Simulation summary

A sheet of HfSSe (space group P3m1, #156) (2-layer slab) was studied in DFT-HSE06, where its computed smallest direct gap equals 2.356 eV.
Within HSE06@PBE, a (010)-oriented Mg2CdZnO4 surface (space group Amm2, #38) (film thickness 16.0 Å) is found to have a computed smallest direct gap of 2.643 eV.
Within HSEsol, SnSb2Te4 (space group R-3m, #166) is found to have a computed smallest direct gap of 0.223 eV.
cubic aluminum phosphide was studied in TPSS, where its computed smallest direct gap equals 3.744 eV. When it is measured, the smallest direct gap is 3.62 eV (zincblende, 298 K).
a (10-10)-oriented lithium iodate surface (space group P63, #173) (film thickness 18.7 Å) was studied in WC, where its computed smallest direct gap equals 3.137 eV.
Within DFT-HSE06, a (0001)-oriented Na3As-type sodium antimonide surface (film thickness 18.9 Å) is found to have a computed smallest direct gap of 1.116 eV. Experiment gives Na3Sb (hexagonal, Na3As type, P63/mmc) a band gap of 1.1 eV (n-type).
Within RPBE+D3(BJ), a sheet of zinc chloride (space group R-3m, #166) (1-layer-thick film) is found to have a computed smallest direct gap of 4.708 eV.
The (11-20) surface of SnSi2Ge3 (space group P3m1) (4.1 Å film, hydrogen-capped) was studied in revPBE, where its computed smallest direct gap equals 2.231 eV.
The (100) surface of InGaN2 (space group Pmn21) (8.4 Å film) was studied in HSE06@PBE, where its computed smallest direct gap equals 1.851 eV. Experimentally, In0.5Ga0.5N (alloy, wurtzite, P63mc) has a band gap of 1.75 eV (film, 295 K, optical absorption).
Within HSE06@PBE, the (110) surface of AlTaO4 (space group I41md) (4.6 Å film) is found to have a computed smallest direct gap of 5.672 eV.
Within HSE06@PBE, 2H-SnS2 (space group P-3m1) is found to have a computed smallest direct gap of 2.594 eV. Measurements on SnS2 (P-3m1) find a smallest direct gap of 2.88 eV (CdI2 type, single crystal, forbidden direct transitions, optical absorption).
a (010)-oriented Al3InN4 surface (space group Cm, #8) (film thickness 8.0 Å) was studied in DFT-HSE06, where its computed smallest direct gap equals 2.728 eV.